DFT results

Within r2SCAN, Reuss's bound at 300 K, MgNiO3 (R-3) is found to have a r2SCAN Reuss-averaged bulk modulus at 300 K of 176.9 GPa. Within Boltzmann equation in r2SCAN+rVV10, with Zn's mass set to 9, monoclinic ZnBe2Se3 (Cc) (temperature: 300, grain: 20, mass of: Zn, mass: 9.0) is found to have a coherence fraction κC/(κP + κC) at 300 K from r2SCAN BTE calculations with one element's mass modified of 0.54 %, a four-phonon contribution to the total scattering rate of heat-carrying phonons at 300 K with one element's mass modified (BTE, r2SCAN) of 8.3 %, a phonon MFP at 50% κL accumulation at 300 K from the r2SCAN BTE with the atomic mass of one element modified of 185.5 nm, a BTE-calculated LTC along the a axis at 300 K using r2SCAN with one element assigned a different mass of 50.38 W/m-K, a κL along b at 300 K (r2SCAN, phonon BTE, modified mass for one element) of 45.49 W/m-K and a κph ∥ c (300 K, phonon BTE, DFT-r2SCAN, modified mass for one element) of 49.83 W/m-K. tetragonal Sr4Ti4O11 (P4/mmm) was studied in r2SCAN meta-GGA, where its calculated VBM–CBM gap equals 0.0 eV. trigonal CaZn2OS2 (P3m1) was studied in r2SCAN meta-GGA, where its formation energy equals -1.7 eV/atom. Within the Boltzmann equation for a metal (on r2SCAN's electron-phonon coupling, with PBEsol's spin-orbit correction), cubic PdPtCu6 (Fm-3m) (spin-orbit: if heavy) is found to have a resistivity due to phonon scattering at 300 K, calculated with the r2SCAN functional and any correction for spin-orbit interaction of 4.20 micro-ohm cm, a r2SCAN electron-phonon resistivity at 300 K in the lowest-resistivity direction, including any SOC correction of 4.20 micro-ohm cm, a r2SCAN electrical resistivity anisotropy ratio (max/min, including any SOC correction) of 1.00, a conduction-electron mean free path at 300 K calculated with r2SCAN plus any correction for spin-orbit interaction of 25.6 nm, an electron momentum relaxation time at 300 K (Drude model) of 30.5 fs and an electrical resistivity of a square nanowire 8 nm wide at 300 K (r2SCAN, with any SOC correction) of 15.0 micro-ohm cm. orthorhombic TlAgSc2Te4 (Cmcm) was studied in HSE06 hybrid DFT, where its formation energy equals -1.0 eV/atom. Within r2SCAN meta-GGA, trigonal Mg6NiPd5 (P-3m1) is found to have a mean interband contribution to Im ε between 800 and 2500 nm of 12.3, a mean absorption cross section per unit volume of a small sphere in water at wavelengths from 700 to 1350 nm of 4.0 μm² per μm³ and a mean absorption cross section per unit volume of a small sphere in water at wavelengths from 400 to 700 nm of 28.3 μm² per μm³. trigonal SiC2N2O6F6 (P-3m1) was studied in r2SCAN+rVV10, where its net magnetization equals 0.0 Bohr magnetons per atom. Mg6Cd2SeS7 (P3m1) (temperature: 300) was studied in r2SCAN meta-GGA, where its κL,c(300 K) from DFT (r2SCAN) + phonon BTE equals 2.49 W/m-K. orthorhombic FeAlN2 (Pna21) was studied in r2SCAN meta-GGA (remark: without scattering by spins), where its lattice thermal conductivity along the a axis at 300 K from the Boltzmann transport equation with r2SCAN equals 99.32 W/m-K, its κL along b at 300 K (r2SCAN, phonon BTE) equals 93.55 W/m-K, its κL,c(300 K) from DFT (r2SCAN) + phonon BTE equals 98.02 W/m-K, its isotopically pure average lattice thermal conductivity at 300 K (r2SCAN, BTE) equals 98.57 W/m-K and its max. principal κL (300 K, BTE, r2SCAN) equals 99.32 W/m-K. Within r2SCAN meta-GGA, tetragonal YOs2Ge2 (I4/mmm) is found to have a density ρ of 11.50 g cm⁻³, an energy relative to competing phases of 32 meV per atom, a cohesive energy of 6.06 eV/atom and an electronic density of states at the Fermi level N(EF) of 0.56 per eV per atom. Within r2SCAN+rVV10, the cubic ordered Hg0.5Cd0.5Te(1 1 0) surface (F-43m) is found to have a surface energy σ of 0.3 J m⁻². rhombohedral InSnAsSe (R3m) was studied in HSE06 hybrid DFT, where its volume per atom equals 32 A^3/atom. tetragonal CsPd2P2 (I4/mmm) was studied in r2SCAN, from the Fermi surface, where its average unscreened plasma frequency equals 4.76 eV. Within r2SCAN meta-GGA, hexagonal Tl3Nb4O8 (P-6m2) is found to have a density ρ of 8.27 g cm⁻³, an energy relative to competing phases of 115 meV per atom, a cohesive energy of 5.77 eV/atom and an electronic density of states at the Fermi level N(EF) of 0.34 per eV per atom. Within r2SCAN+D4, trigonal bismuth monotelluride (P-3m1) is found to have an incompressibility of 29 GPa. SbBr3 (R-3c) was studied in r2SCAN meta-GGA, where its volume per atom equals 33 A^3/atom. Experiment gives SbBr3 (P212121) a volume of 34.39 Å³/atom (diffraction). trigonal SrOs2O6 (P-31m) was studied in r2SCAN meta-GGA, where its density ρ equals 7.43 g cm⁻³, its energy relative to competing phases equals 20 meV per atom and its cohesive energy equals 5.57 eV/atom. orthorhombic Pb2HfSe4 (Pbam) (temperature: 900, bands: hse06, carriers: electrons, doping: 19) was studied in strained cells' stresses (r2SCAN+rVV10), where its AMSET input longitudinal modulus equals 60 GPa. tetragonal Rb3Bi2As5 (P41) was studied in r2SCAN+rVV10, where its formation energy equals -0.4 eV/atom. orthorhombic Li2In2AlGe2As (Imm2) was studied in HSE06 hybrid DFT, where its calculated minimum vertical gap between the valence and conduction bands equals 0.66 eV. Within r2SCAN meta-GGA, the (001) surface of Os2TiAl (P4/mmm) is found to have a surface energy σ of 3.1 J m⁻². cinnabar-type HgSe (P3221) was studied in r2SCAN+rVV10, where its calculated minimum vertical gap between the valence and conduction bands equals 1.10 eV. Experiment gives HgSe (F-43m) a band gap of 0.0 eV (zero-gap material). Within r2SCAN+rVV10, the rhombohedral TlPb2BiSe4(0001) surface (R-3m) is found to have an E_vac − E_VBM of 4.4 eV. tetragonal SmNiBN (P4/nmm) was studied in r2SCAN meta-GGA (remark: 4f moments left out), where its net magnetization equals 0.0 Bohr magnetons per atom. monoclinic RbInS2 (C2/c) was studied in r2SCAN+rVV10, where its min ω_opt(Γ) equals 5 cm^-1 and its maximum phonon frequency ω_max at Γ (with NAC) equals 355 cm^-1. Within r2SCAN+rVV10, orthorhombic CaSn2O4 (Imma) is found to have a net magnetization of 0.0 Bohr magnetons per atom. Within r2SCAN meta-GGA, hexagonal LiMgCuGa (P63mc) is found to have a volume per atom of 16 A^3/atom. Within r2SCAN meta-GGA, VCr2Si6 (I4/mmm) is found to have a formation energy of -0.3 eV/atom. Within r2SCAN+rVV10, orthorhombic lithium carbide (Immm) is found to have an incompressibility of 45 GPa. Measurements on it find a bulk modulus of 39 GPa (powder, synchrotron XRD in a diamond anvil cell). monoclinic Sr2La3Nb3O14 (C2) was studied in HSE06 hybrid DFT, where its calculated VBM–CBM gap equals 4.6 eV. monoclinic Nd3Ni2TaO9 (P21/c) was studied in r2SCAN+U, where its Young's modulus equals 191 GPa.